First-principles data

YTi2TaO8 (I-4m2) | MACE-MPA-0 (machine-learned potential) | lowest optical phonon at the zone centre (negative if imaginary): 108.8 cm⁻¹
CuHfN2 (P3m1), uniaxially strained by -1.5% along [0001] | LDA (remark: doubtful) | uniaxial stress, positive in tension: -4.993 GPa
HgSnAsBi (R3m) | PBE | volume: 35.2 Å³ per atom
BiSb3Se2Te4, sheet, -0.5% biaxial strain in its plane | PBE | electron affinity: 4.39 eV
BaMgTi2O6 (R3m) | r2SCAN0 | calculated smallest direct gap: 5.100 eV
wurtzite aluminum nitride, uniaxial [11-20] strain of -2.4%, laterally clamped | PBEsol | lowest optical phonon at the zone centre (negative if imaginary): 228.0 cm⁻¹ | mean electronic relative permittivity: 4.527 [measured: unstrained AlN (P63mc): electronic permittivity = 4.6]
Sr3FeN3 (P63/m) | PBEsol (remark: not the ground state) | net magnetic moment: 0.30 μB per atom
InVTe3 (P3m1), biaxially strained by -1% in the (0001) plane | LDA | calculated band gap: 0.00 eV
ordered TiS0.5Se1.5, two-dimensional crystal | HSEsol (remark: doubtful: this k-mesh is coarse for a metal) | work function: 5.40 eV
TaMnSi (P-62m) | PBEsol | calculated band gap: 0.00 eV
hcp Al (P63/mmc), +0.5% biaxial strain in the (0001) plane | PET-OMat-S (machine-learned potential) | energy relative to the unstrained cell: 0.361 meV/atom | mean in-plane stress, positive in tension: 0.712 GPa
InCuSnBi (P3m1) | rev-vdW-DF2 | density of states within about 0.2 eV of the Fermi level: 0.521 states/eV per atom
MgZnO2 (R-3m), +2% biaxial strain in the (0001) plane | GLLB-SC (remark: doubtful) | hole mass (harmonic mean over directions): 1.575 m_e
BAlPSb (Pmm2) | PBE+D3(BJ) (remark: doubtful: it includes the strain energy of another functional's geometry) | formation energy: 0.11 eV per atom
C15 NbCo2, biaxially strained by +1.5% in the (001) plane | PET-OMat-S (machine-learned potential) | energy relative to the unstrained cell: 5.798 meV/atom | mean in-plane stress, positive in tension: 4.717 GPa
Ag5PS4Cl2 (Amm2) | r2SCAN | calculated band gap: 1.84 eV [measured: optical gap = 2.71 eV (at room temperature, by diffuse reflectance)]